Hg3S2Se in Imm2 was studied in r2SCAN+D3(BJ), where its cell volume per atom equals 26.7 Å³ per atom.
In4GaAs2P3 in I-4m2 was studied in DFT (r2SCAN), where its cell volume per atom equals 25.7 Å³ per atom.
Within DFT (PBEsol), Pt6GeTa in P4/mmm (under 1.5 GPa) is found to have a cell volume per atom of 15.2 Å³ per atom.
Within r2SCAN+D3(BJ)-ATM, YScGa6N8 in C2/m is found to have a cell volume per atom of 10.4 Å³ per atom.
Within DFT (r2SCAN), Ge3Hf3N8 in P-6 is found to have a cell volume per atom of 14.6 Å³ per atom.
CuAlTi2O6 in R3 (-1.5% biaxial strain parallel to (0001)) was studied in DFT (r2SCAN), where its cell volume per atom equals 9.6 Å³ per atom.
Within rigid-ion Morse (force field), GeSi3O8 in P3 is found to have a cell volume per atom of 17.6 Å³ per atom.
Within rev-vdW-DF2, MnZnBr4 in P2/m is found to have a cell volume per atom of 25.8 Å³ per atom.
BaScBO3F2 in P-62c was studied in DFT (PBEsol), where its cell volume per atom equals 12.7 Å³ per atom.
IrPdGeSi in Pm (-1.2% biaxial strain parallel to (100)) was studied in DFT-LDA, where its cell volume per atom equals 14.5 Å³ per atom.
Within SevenNet-l3i5 (machine-learned potential), PtPdSi in P-62m (-1% biaxial strain in the (0001) plane) is found to have a cell volume per atom of 14.7 Å³ per atom.
Ti3NbCo12 in Cmmm was studied in PET-OMAD-S (machine-learned potential), where its cell volume per atom equals 11.1 Å³ per atom.
Within DFT (r2SCAN), GeSi4C5 in Cm (+4.5% biaxial strain parallel to (100)) is found to have a cell volume per atom of 11.7 Å³ per atom.
Within PET-OMat-S (machine-learned potential), Sc2AlGaN4 in P-1 (P-1 ordered phase, 80% dissimilar pairs) is found to have a cell volume per atom of 10.4 Å³ per atom.
low quartz (silicon(IV) oxide) was studied in DFT (PBEsol), where its cell volume per atom equals 12.9 Å³ per atom. When it is measured, the volume is 12.56 Å³/atom (298 K, diffraction).
orthorhombic zinc germanium dinitride in Pna2_1 (+1.5% biaxial strain parallel to (001)) was studied in DFT (PBEsol), where its cell volume per atom equals 11.6 Å³ per atom. Measurements on unstrained ZnGeN2 (Pna21) find a volume of 11.40 Å³/atom (diffraction).
WMoTe4 in P2_1/m was studied in PBE+D3(BJ), where its cell volume per atom equals 24.4 Å³ per atom.
Within PET-MAD-S 1.6+D3(BJ) (machine-learned potential), Ga4TeSeS2 in P3m1 (-0.8% biaxial strain parallel to (0001)) is found to have a cell volume per atom of 23.9 Å³ per atom.
Na2TiO3 in C2/c was studied in DFT (PBEsol), where its cell volume per atom equals 10.9 Å³ per atom.
SiGe in P-6m2 (+1.6% biaxial strain parallel to (0001)) was studied in DFT (r2SCAN), where its cell volume per atom equals 21.9 Å³ per atom.
GdRe2B2 in Fddd was studied in PBE+U, where its cell volume per atom equals 15.2 Å³ per atom.
Within GFN1-xTB (tight binding), CuPt-ordered Ga2PAs is found to have a cell volume per atom of 23.2 Å³ per atom.
Sn3PbTe4 in Pm-3m was studied in PET-OMAD-S (machine-learned potential), where its cell volume per atom equals 31.7 Å³ per atom.
Sn7Si5 in P3m1 was studied in DFT (PBE), where its cell volume per atom equals 29.4 Å³ per atom.
alpha-lithium aluminium oxide in R-3m was studied in PET-OMat-S+D3(BJ) (machine-learned potential), where its cell volume per atom equals 7.9 Å³ per atom. When LiAlO2 (P41212) is measured, the volume is 10.43 Å³/atom (345 K, diffraction).
potassium dichloroargentate(I) in P-3m1 was studied in PET-MAD-S 1.6 (machine-learned potential), where its cell volume per atom equals 25.8 Å³ per atom.
Within r2SCAN+rVV10, ScZnInO4 in R3m is found to have a cell volume per atom of 12.5 Å³ per atom.
Sn2Ge3Se3Te2 in R3m was studied in DFT (PBE), where its cell volume per atom equals 27.7 Å³ per atom.
HfSO5 in Pnma was studied in SevenNet-0 (machine-learned potential), where its cell volume per atom equals 16.0 Å³ per atom.
Within CHGNet 0.3.0 (machine-learned potential), cubic zirconium(III) nitride is found to have a cell volume per atom of 12.3 Å³ per atom. Measurements on it find a volume of 11.99 Å³/atom (diffraction).
CaBe2As2 in P-3m1 (uniaxial strain ∥ [0001]: -2%) was studied in DFT (PBEsol), where its cell volume per atom equals 17.2 Å³ per atom.
wurtzite GaN in P63mc (at 3 GPa) was studied in PET-OMAD-S (machine-learned potential), where its cell volume per atom equals 11.2 Å³ per atom. Measurements on GaN (P63mc) at ambient pressure find a volume of 11.52 Å³/atom (diffraction).